Calculated properties

formula	symmetry	case	theory	remark	result	experimental value
In₄ClI₃	P3m1	-	PBEsol+D3(BJ)	doubtful: it includes the strain energy of another functional's geometry	energy of formation -0.59 eV per atom	-
Mn3Sn	P63/mmc	-1% biaxial strain in the (0001) plane	GGA-PBEsol	-	largest spin moment on one atom 1.644 μB; energy relative to the unstrained cell 3.271 meV/atom; mean in-plane stress, positive in tension -3.757 GPa	unstrained Mn3Sn (P63/mmc): ordered moment = 3 μB (for Mn, by neutron diffraction)
ZrSi2	Fddd	-	GGA-PBEsol	-	density of states within about 0.2 eV of the Fermi level 0.329 states/eV per atom	-
Y₂InGaO₆	P6̄m2	-	GGA-PBEsol	-	lattice constant a 3.590 Å; lattice constant c 11.81 Å; density 5.776 g/cm³; mean distance to the nearest neighbour 2.059 Å; shortest distance from Ga to its first shell of neighbours 1.857 Å; longest distance from Ga to its first shell of neighbours 2.073 Å	-
YGaAl₂O₆	R32	-	GGA-PBEsol	-	lowest optical phonon at the zone centre (negative if imaginary) -170.7 cm⁻¹; mean electronic relative permittivity 4.313	-
CsCl-type CsI	Pm3̄m	-3.6% (110) biaxial strain	GGA-PBE	-	density 4.436 g/cm³; mean distance to the nearest neighbour 3.899 Å; shortest distance from I to its first shell of neighbours 3.899 Å; longest distance from I to its first shell of neighbours 4.072 Å; strain normal to the (110) plane 2.763 %	unstrained CsI (Pm-3m): density = 4.51 g/cm³ (298 K, unactivated)
SnO2	P42/mnm	on the lattice of TiO2	HSE	-	calculated smallest direct gap 4.919 eV	unstrained SnO2 (P42/mnm): band gap = 3.5 eV (approximate)
YVO₃	Imma	under uniaxial strain of +1% in the [010] direction	GGA-PBE	-	density of states within about 0.2 eV of the Fermi level 0.523 states/eV per atom; spin polarisation near the Fermi level 99.98 %; largest spin moment on one atom 1.772 μB	unstrained YVO3 (low-temperature perovskite phase (below 75 K), Pnma): ordered moment = 1.72 μB (single crystal, for V, neutron diffraction magnetic refinement)
fluorite-type Al₂Cu	-	-1% (001) biaxial strain	LDA	-	density of states within about 0.2 eV of the Fermi level 0.277 states/eV per atom; mean Fermi velocity 11.36 10⁵ m/s; energy relative to the unstrained cell 1.547 meV/atom; mean in-plane stress, positive in tension -1.814 GPa	-
WSnS₂Te₂	Imm2	-	GGA-PBEsol	-	volume 27.6 Å³ per atom	-
CdAl₂SnO₆	P6̄m2	-	LDA	-	energy of formation -1.90 eV per atom	-
Sb₂Cl₃Br₃	Pm	-	PBE+D3(BJ)	-	volume 33.1 Å³ per atom	-